According to r2SCAN+SOC, LaIrSi3 [I4mm, no. 107] ((001)-plane biaxial strain: -2%) has a volume of 17.7 A^3/atom. In experiments on unstrained LaIrSi3 (I4mm), the volume is 17.99 Å³/atom (diffraction).

At the optB88-vdW level, Ir11Ni [P-6m2, no. 187] (+1.2% uniaxial strain parallel to [1-100]) shows a density of states within about 0.4 eV of the Fermi energy of 1.333 states/eV per atom.

According to Stillinger-Weber (force field), Hg2STe [P3m1] (+2% biaxial strain in the (0001) plane) has a volume of 29.6 A^3/atom.

According to PBEsol, Pb2HfTiO6 [P4mm] has a formation energy per atom of -2.56 eV per atom.

According to PBEsol, Pb3C2Ge [P3m1, no. 156] (+4.5% uniaxial strain parallel to [0001]) has a volume of 22.6 A^3/atom.

According to LAK, Ba2FeNbO6 [P4/mmm, no. 123] ((110)-plane biaxial strain: -0.8%) has a computed bandgap of 0.00 eV.

According to LDA, Ag4ClI3 [P3m1, no. 156] has a formation energy per atom of -0.46 eV per atom.

At the revPBE level, Ru3Ga4 [C2/m] (remark: doubtful: it includes the strain energy of another functional's geometry) shows a formation energy per atom of 0.00 eV per atom.